{"formula": "scandium zirconium titanium germanide (ScZr₄TiGe₄)", "sg": "P4/m, No. 83", "xc": "r2SCAN meta-GGA", "mean density of states in a window of roughly ±0.2 eV centred on E_F [states/eV per atom]": 0.850, "G_VRH [GPa]": 81.98, "Young's modulus (Voigt–Reuss–Hill average) [GPa]": 202.3, "elastic modulus C11 [GPa]": 228.4, "elastic modulus C12 [GPa]": 74.72, "elastic modulus C13 [GPa]": 80.95}
{"formula": "InAlSb2", "sg": "R3m", "case": "-1% biaxial strain in the (0001) plane", "xc": "r2SCAN meta-GGA", "strain along the (0001) plane normal [%]": 0.546}
{"formula": "lanthanum palladium platinum silicide (La₄PdPt₃Si₄)", "sg": "P1, No. 1", "case": "ordered P1 structure", "xc": "PET-OMat-S (machine-learned potential)", "B_0 [GPa]": 100}
{"formula": "PbCl₂F", "sg": "I4/mmm, No. 139", "xc": "GW (G0W0@HSE06)", "computed E_g^dir [eV]": 3.368}
{"formula": "FePt₆Ni intermetallic", "sg": "P4/mmm, No. 123", "case": "+1.5% (001) biaxial strain", "xc": "r2SCAN meta-GGA", "mean density of states in a window of roughly ±0.4 eV centred on E_F [states/eV per atom]": 1.000, "spin polarization around the Fermi energy [%]": -22.03, "highest spin magnetic moment among all atomic sites [μB]": 3.501}
{"formula": "C6H4F8N2O6", "sg": "P-1", "xc": "PET-OMat-S+D3(BJ) (machine-learned potential)", "volume per atom [A^3/atom]": 11.3, "experiment": "volume 11.69 Å³/atom (293 K, diffraction)"}
{"formula": "C7H8Se", "sg": "P21", "case": "at 2 GPa", "xc": "r2SCAN+D3(BJ)", "volume change [%]": -12.66}
{"formula": "YbGa2Al2", "sg": "I4/mmm", "xc": "revTPSS", "mean density of states in a window of roughly ±0.2 eV centred on E_F [states/eV per atom]": 0.310}
{"formula": "Zn₃Cd₂Se₃Te₂", "sg": "R3m, No. 160", "case": "at the lattice parameters of Hg₂Zn₃Se₃Te₂", "xc": "TM", "computed E_gap [eV]": 0.15}
{"formula": "C₂H₄N₂O₂", "sg": "P2₁/c, No. 14", "xc": "evGW0@r2SCAN", "computed E_gap [eV]": 6.70}
{"formula": "Mo₃Se₄Te₂", "sg": "P3m1, No. 156", "xc": "HSE06+D3(BJ)", "computed E_gap [eV]": 0.91}
{"formula": "sodium lead cobalt hydride (NaPbCoH₆)", "sg": "F4̄3m, No. 216", "xc": "WC", "volume per atom [A^3/atom]": 10.3}
{"formula": "InSb3Se2Te4", "sg": "Imm2", "xc": "r2SCAN meta-GGA", "a [Å]": 4.282, "b lattice parameter [Å]": 6.184, "c-axis lattice parameter [Å]": 22.45, "mass per unit volume [g/cm3]": 6.417, "⟨d_NN⟩ [Å]": 2.969}
{"formula": "Ti3V2Hf3", "sg": "Immm", "xc": "GGA-PBEsol", "volume per atom [A^3/atom]": 17.3}
{"formula": "TaMnNi5Rh", "sg": "Pmmm", "case": "+0.8% uniaxial strain along [010]", "xc": "PBEsol+DMFT", "maximum long-time d-shell magnetic moment in the paramagnetic phase [μB]": 3.669, "largest instantaneous d-shell magnetic moment [μB]": 3.807}
{"formula": "SnIBr2", "sg": "C2/m", "xc": "HSE06+D3", "mean bond length between the Sn site and its 4 nearest neighbours [Å]": 2.606}